First-principles data

Within r²SCAN, Y2CuScO6 (P-1) is found to have a magnetic moment of 0.00 μB/atom.
The (10-10) facet of trigonal ZnFe3Ti2 (P-3m1, #164) was studied in r²SCAN, where its surface energy γ equals 2.15 J/m2.
cubic Al2RuCo (Fm-3m, #225) was studied in r2SCAN, from the Fermi surface, where its average Drude plasma frequency equals 5.21 eV.
Within r2SCAN+rVV10, orthorhombic AcLaN2 (Pmn2_1, #31) is found to have a mass density of 8.21 g/cc, a decomposition energy ΔEd (compound minus competing phases) of 1 meV per atom and a cohesive energy of 5.89 eV per atom.
Within r²SCAN, tetragonal CdHgSi2As4 (I-4, #82) is found to have a high-frequency dielectric constant ε∞ (r2SCAN) of 13.42.
Within HSE06, trigonal Sc2Ca2O5 (P-3m1, #164) is found to have a calculated E_gap of 5.29 eV.
Within r²SCAN, hexagonal Al3CoTi2 (P6_3/mmc, #194) is found to have an E_form of -0.46 eV per atom.
Within r²SCAN, trigonal Zr2ScNaB5 (P-3m1, #164) is found to have a magnetic moment of 0.00 μB/atom.
Ba2GaHfO5F (I4mm) was studied in HSE06, where its calculated E_gap equals 5.50 eV.
Within r²SCAN, Ag2Te3O8 (P212121) is found to have a cell volume per atom of 14.9 Å3/atom.
Within r²SCAN, monoclinic Ga23Ru8Mg (Cm, #8) is found to have an E_form of -0.38 eV per atom.
Within r²SCAN, the (023) facet of orthorhombic RuMg2La (Cmcm, #63) is found to have a work function φ of 2.68 eV.
Within GGA-PBEsol, monoclinic Ga2Hf6Lu4N5 (C2/m, #12) is found to have a bulk modulus K of 156 GPa.
Within r2SCAN+rVV10, wurtzite carborundum is found to have a calculated direct band gap of 4.45 eV. In the lab, SiC (3C, F-43m) shows a smallest direct gap of 6.0 eV (298 K).
The (100) surface of LiCuZnSiS4 (I-4) (slab: large) was studied in the study of adsorption in HSE06+D4 (starting from r2SCAN's structures), where its adsorption energy E_ads of CO calculated using HSE06 with the D4 dispersion correction equals -0.83 eV.
Within r²SCAN, hexagonal Zr6Pb3N4 (P6_3/mmc, #194) is found to have a mass density of 8.98 g/cc, a decomposition energy ΔEd (compound minus competing phases) of 73 meV per atom, a cohesive energy of 5.99 eV per atom and a D(EF) of 0.54 per eV per atom.
The (310) surface of CaY4W2O12 (C2/m) was studied in r²SCAN, where its surface energy γ equals 1.30 J/m2.
rhombohedral ordered CuSe0.5S0.5 (R3m, #160) was studied in r²SCAN, where its magnetic moment equals 0.00 μB/atom.
Within HSEsol, monoclinic AuBi8Ba8Cl39 (P2, #3) is found to have an E_form of -1.68 eV per atom.
Within HSE06, triclinic Bi4O7 (P-1, #2) is found to have a calculated direct band gap of 2.53 eV, a calculated E_gap with SO coupling of 2.33 eV, a mass density of 9.13 g/cc and a decomposition energy ΔEd (compound minus competing phases) of 4 meV per atom. When it is measured, the band gap is 1.89 eV (optical gap quoted from earlier work) and the band gap is 1.82 eV (powder, UV-vis diffuse reflectance).
The (100) surface of Sr3Bi3O7 (P21/m) (slab: large) was studied in the study of adsorption in HSE06 (starting from r2SCAN's structures), where its HSE06-calculated hydrogen adsorption energy ΔE_H equals 0.20 eV.
SrTh5Sb3 (Pm) was studied in r2SCAN+rVV10, where its shear modulus of elasticity equals 27 GPa and its E equals 72 GPa.
Within r²SCAN, rhombohedral Cd2Co11Zr3B2 (R-3m, #166) is found to have a mass density of 8.54 g/cc, a decomposition energy ΔEd (compound minus competing phases) of 78 meV per atom, a cohesive energy of 4.85 eV per atom and a D(EF) of 0.67 per eV per atom.
Within r²SCAN, monoclinic AlGaO3 is found to have a bulk modulus K of 193 GPa.